Computed values

Task: estimate the Tersoff (force field) result for alpha-quartz SiO2 (P3221) (-1.2% biaxial strain in the (0001) plane).
Answer: cell volume per atom 14 Å3/atom
In the lab, unstrained SiO2 (P3221) shows a volume of 12.56 Å³/atom (diffraction).

Q: What does r²SCAN give for t-ZrO₂ (+4.5% shear, axes [001] and [100]) (remark: doubtful)?
A: The harmonic mean of the directional hole effective masses is 1.614 m_0.

Q: What does HSE06@PBE give for a nanosheet of HfS₂ (-1.5% in-plane biaxial strain)?
A: The theoretical band gap is 2.1 eV.

Q: What does HSE06@PBE give for Li₂GeO₃ (#36) ((001) in-plane biaxial strain of -2.4%)?
A: The theoretical smallest direct gap is 5.675 eV.
In the lab, unstrained Li2GeO3 (Cmc21) shows an optical gap of 6.0 eV.

Q: What does MACE-MPA-0 (machine-learned potential) give for rock-salt LaP?
A: The cell volume per atom is 28 Å3/atom.
When it is measured, the volume is 27.34 Å³/atom (diffraction).

Q: What does DFT-LDA give for zinc-blende SiGe (#216)?
A: The cell volume per atom is 21 Å3/atom.

Q: What does PET-OMat-S+D3(BJ) (machine-learned potential) give for ferroelectric LiNbO3 (R3c) (-0.8% uniaxial strain along [0001])?
A: The energy difference ΔE with respect to the unstrained lattice is 0.352 meV atom⁻¹ and the applied uniaxial stress (σ > 0 for tension) is -1.373 GPa.

Task: estimate the GGA-PBEsol result for Cs₂AgSbBr₆ double perovskite ((001) in-plane biaxial strain of -3%).
Answer: cell volume per atom 33 Å3/atom